First-principles data

FeBiI(100) in Pmn2_1, #31, slab thickness = 7.5 Å by GGA-PBEsol => surface energy per unit area 0.5 J m-2
Al4Ga2PAs2Sb3 in Pm, #6 by PET-OMat-S (machine-learned potential) => formation enthalpy -0.3 eV/atom
CuAl3(10-10) in P-3m1, #164, slab thickness = 7.3 Å by GGA-PBEsol => surface energy per unit area 0.8 J m-2
awaruite (Ni3Fe), (111) surface, slab thickness = 8.2 Å by WC => net magnetization 1.2 μB/atom
ordered Sc0.6In0.4N(110) in I4/mmm, #139, slab thickness = 9.1 Å by GGA-PBE (remark: doubtful: it includes the strain energy of another functional's geometry) => surface energy per unit area 0.8 J m-2
rock-salt NbC in Fm-3m, (110) surface, 11.0 Å film by GGA-PBEsol => mean density of states in a window of roughly ±0.2 eV centred on E_F 0.392 states/eV per atom
macedonite (PbTiO3), neutral titanium vacancy, pure-element reservoirs, 30-atom supercell by PET-MAD-S 1.6 (machine-learned potential) => formation energy 13.9 eV
Ge3Si7 in Cm, Ga substituting for Si (site 5 of 7), 1 in 21 by GGA-PBE (remark: doubtful: it includes the strain energy of another functional's geometry) => substitution energy 0.3 eV
ordered GaTe0.5Se0.5, free-standing 2D crystal by LDA => calculated E_gap 1.8 eV
LiAuCuIn in F-43m, #216 by PBE+D4 => mean density of states in a window of roughly ±0.4 eV centred on E_F 0.272 states/eV per atom
Hg3Zn3Te5Se in P31m by PET-MAD-S 1.6 (machine-learned potential) => modulus of rigidity (Hill average) 16.11 GPa, polycrystalline Young's modulus (Hill) 43.00 GPa, max. Γ phonon freq. (computed cell) 176.5 cm^-1, alloy formation enthalpy from the P3m1 parent compounds HgZnSe2 and HgZnTe2 9.831 meV/atom
Ga2AlP3 in Imm2, neutral H interstitial, 30-atom cell by GGA-PBEsol => maximum change in position of a host atom 0.703 Å
ordered AlP0.2As0.8 in Imm2, #44 by GGA-PBEsol => K_0 75 GPa
Fe2CuNi(110) in P4/mmm, #123, slab thickness = 5.4 Å by GGA-PBE => E_vac − E_F 4.5 eV
tetradymite-type Sb2SeTe2 by PET-MAD-S 1.6+D3(BJ) (machine-learned potential) => average volume per atom 31 Å³ per atom [measured: volume 30.32 Å³/atom (302 K, diffraction)]
ordered In0.5Ga0.5Se in P3m1, #156, free-standing 2D crystal, 3 monolayers by PBE+D3(BJ) => calculated E_gap 0.8 eV
ordered GaP0.5As0.5(100) in Pmn2_1, #31, slab thickness = 5.9 Å by GGA-PBE => surface energy per unit area 0.7 J m-2
NbGa3(100) in I4/mmm, #139, slab thickness = 5.7 Å by GGA-PBE (remark: doubtful: it includes the strain energy of another functional's geometry) => surface energy per unit area 1.6 J m-2
BN(110) in F-43m, #216, slab thickness = 8.9 Å by GGA-PBEsol => calculated E_gap 2.2 eV [measured: bulk BN (zinc blende, F-43m): band gap 6.1 eV (indirect)]
LT-TiPtGe, cobalt-on-platinum substitution, 1/8 substitution by revPBE (remark: doubtful: it includes the strain energy of another functional's geometry) => substitution energy 1.2 eV
MgTe, slab cut parallel to the (10-10) plane, ~7 Å thick, outermost Te replaced by S by r²SCAN => electron affinity 3.6 eV
rocksalt TaC by GGA-PBE => average volume per atom 11 Å³ per atom [measured: volume 11.04 Å³/atom (diffraction)]
Sr6Si4Sb7Se in P1, far pair by GGA-PBEsol => calculated widest band gap in the vicinity of the Fermi level 0.524 eV, calculated electronic gap between occupied and empty levels 0.000 eV
beta-Sn-type InSb(100), slab thickness = 9.0 Å by revPBE (remark: doubtful: it includes the strain energy of another functional's geometry) => surface energy per unit area 0.2 J m-2
Al2SbAs in P-4m2 by PBE+D3(BJ) => average volume per atom 26 Å³ per atom
BiSbSeTe2 in R3m, #160, free-standing 2D crystal, 3 monolayers by optB88-vdW (remark: doubtful) => ionization energy 3.6 eV
LiC6 in P6/mmm, (10-10) surface, 7.5 Å film by GGA-PBEsol => surface energy per unit area 4.1 J m-2
In2ScGaO6 in R3 by GGA-PBEsol => longitudinal sound velocity v_l (polycrystalline) 6.644 km/s, polycrystalline shear wave velocity 3.446 km/s, Θ_D (elastic) 507.6 K
Mg2Sc in P63/mmc, (10-10) surface, 11.1 Å film by AM05 (remark: doubtful: it includes the strain energy of another functional's geometry) => surface energy per unit area 1.0 J m-2
GeSi3O8 in P2/m, P substituting for O (site 1 of 4), 12.5% P by WC => calculated widest band gap in the vicinity of the Fermi level 0.389 eV, calculated electronic gap between occupied and empty levels 0.000 eV
CuRu in P4/mmm by GGA-PBEsol => crystallographic density D_x 10.86 g/cc, mean nearest-neighbour distance 2.530 Å, average distance d_avg from Cu to the 12 nearest atoms 2.615 Å, average distance d_avg from Ru to the 12 nearest atoms 2.615 Å
ordered FeSe0.5Te0.5(100) in Pmmn, #59, slab thickness = 7.8 Å by GGA-PBEsol => mean nearest-neighbour distance 2.382 Å, slab thickness d between the centres of the outermost atoms 8.070 Å, shortest interatomic contact 2.308 Å